WC run on cubic HfAuAl in #216 finished: electron effective mass = 0.31 m_0
PET-OMat-S (machine-learned potential) run on rhombohedral TiIrO₃ in #161 finished: mean atomic volume = 11 Å3/atom
PET-OMat-S (machine-learned potential) run on monoclinic ordered HfGe₀.₅Si₁.₅ in #5 finished: G_VRH = 86.16 GPa, Young's modulus E in the Hill approximation = 210.8 GPa, Poisson's ratio νH in the Hill approximation = 0.223, polycrystalline longitudinal sound velocity = 5.325 km s⁻¹, aggregate shear-wave velocity VS = 3.179 km s⁻¹, ΘD (elastic) = 410.0 K
LDA run on rhombohedral GaBN₂ in #160 finished: bulk modulus K = 255 GPa
PBEsol run on orthorhombic sodium tantalate in #62 finished: mean atomic volume = 12 Å3/atom; vs observed: volume = 11.74 Å³/atom (diffraction)
PBEsol run on rhombohedral ordered Mg₀.₅Zn₀.₅O in #166, (0001)-plane biaxial strain: +2.25%, cell clamped out of plane finished: calculated VBM–CBM gap = 2.0 eV; vs observed: Mg0.5Zn0.5O (alloy): band gap = 4.5 eV (film)
AM05 run on orthorhombic RuNbO₄ in #65 (remark: doubtful: it includes the strain energy of another functional's geometry) finished: formation enthalpy = -2.0 eV per atom
r²SCAN run on Ga2Al2SnO8 in C2/m (remark: doubtful) finished: direction-averaged hole mass mh (harmonic mean) = 3.405 m_0
vdW-DF-cx run on orthorhombic YMgGe in #63 (remark: doubtful: it includes the strain energy of another functional's geometry) finished: formation enthalpy = -0.6 eV per atom
LDA run on tetragonal CsO2 in I4/mmm, +2% biaxial strain in the (001) plane, other dimensions held finished: density of states within about 0.2 eV of the Fermi energy = 2.112 states/eV per atom, average vF = 1.047 10⁵ m/s, E(ε) − E(0) = 4.084 meV/atom, average of the two in-plane principal stresses (tension taken as positive) = 1.408 GPa
PBE+U run on orthorhombic Ca₂MnVO₅ in #46 finished: formation enthalpy = -2.7 eV per atom
PBE run on Cd2NiH4 in Cmmm finished: density of states within about 0.4 eV of the Fermi energy = 0.110 states/eV per atom
PBE+U run on CsV3O8 in P21/m finished: net magnetization = 0.0 Bohr magnetons per atom
RPBE run on tetragonal MnGaGe in #129, +1% equibiaxial strain in (100) finished: density of states within about 0.2 eV of the Fermi energy = 0.486 states/eV per atom, spin polarization P close to the Fermi level = 22.10 %, maximum local spin moment = 2.291 Bohr magnetons; vs observed: unstrained MnGaGe (Cu2Sb type, P4/nmm): ordered moment = 1.66 μB (for Mn, M(I) site)
PBEsol run on monoclinic Hf₂TiVO₈ in #6, (010)-plane biaxial strain: +2.25%, cell clamped out of plane finished: maximum local spin moment = 0.929 Bohr magnetons, average of the two in-plane principal stresses (tension taken as positive) = 5.623 GPa
PBE run on SiGeO4 in P1 (remark: doubtful: it includes the strain energy of another functional's geometry) finished: energy relative to the ordered P21 structure = -20.14 meV/atom
r²SCAN+rVV10 run on HfMo2N3 in P-3m1 (remark: doubtful: it includes the strain energy of another functional's geometry) finished: formation enthalpy = -0.9 eV per atom
PBEsol run on double perovskite Sr₂NiTeO₆ in #12 finished: net magnetization = 0.2 Bohr magnetons per atom
PET-MAD-S 1.6 (machine-learned potential) run on Sc2In2AlGaN6 in Pm finished: mean atomic volume = 11 Å3/atom
r²SCAN run on MgCd2ZnS4 in P3m1, +2% uniaxial strain along [1-100], other dimensions held finished: calculated minimum direct energy gap = 1.948 eV
WC run on spinel cadmium gallate in #227 finished: calculated minimum direct energy gap = 1.773 eV; vs observed: band gap = 3.5 eV (powder, diffuse reflectance)
r²SCAN run on triclinic HfTi₅N₆ in #2 finished: formation enthalpy = -1.9 eV per atom
PBE run on tetragonal FeCo₂CSn in #123 (remark: doubtful) finished: density of states within about 0.2 eV of the Fermi energy = 0.630 states/eV per atom
PET-OMAD-S (machine-learned potential) run on Ge7C in P3m1 finished: mean atomic volume = 20 Å3/atom
HSE06@PBE run on gallium telluride, ultrathin sheet, uniaxial ΔL/L0 = +1.5% along the in-plane direction orthogonal to a shortest lattice vector finished: calculated VBM–CBM gap = 1.9 eV
PBEsol run on monoclinic NaO₃Cl in #11 (remark: without LO-TO splitting) finished: highest-frequency Γ mode without LO–TO splitting = 957 1/cm; vs observed: NaO3Cl (P213): highest zone-centre phonon = 984 cm⁻¹ (Raman)
AM05 run on tetragonal Ba₂PbSnO₆ in #87, under 6 GPa finished: electron effective mass = 0.30 m_0
PBE+rVV10L run on hexagonal tantalum nitride in #194 finished: mean atomic volume = 11 Å3/atom; vs observed: volume = 9.89 Å³/atom (diffraction)
PBEsol run on orthorhombic HfSnO₄ in #65 finished: calculated minimum direct energy gap = 1.983 eV
PBEsol run on monoclinic ordered Sn₀.₂₅Ge₀.₅Si₀.₂₅O₂ in #10 finished: minimum distance from Si to its nearest neighbors = 1.783 Å, distance from silicon to the furthest atom in its first coordination sphere = 1.853 Å
PBE run on NaSrIn3P4 in P-43m (remark: without LO-TO splitting) finished: highest-frequency Γ mode without LO–TO splitting = 346 1/cm
PBE0@PBE run on MgZn2O3 in Cmc21, Cmc21 order with 33% unlike pairs finished: calculated minimum direct energy gap = 3.831 eV; vs observed: MgZn2O3 (alloy, P63mc): band gap = 3.99 eV (film, optical transmission)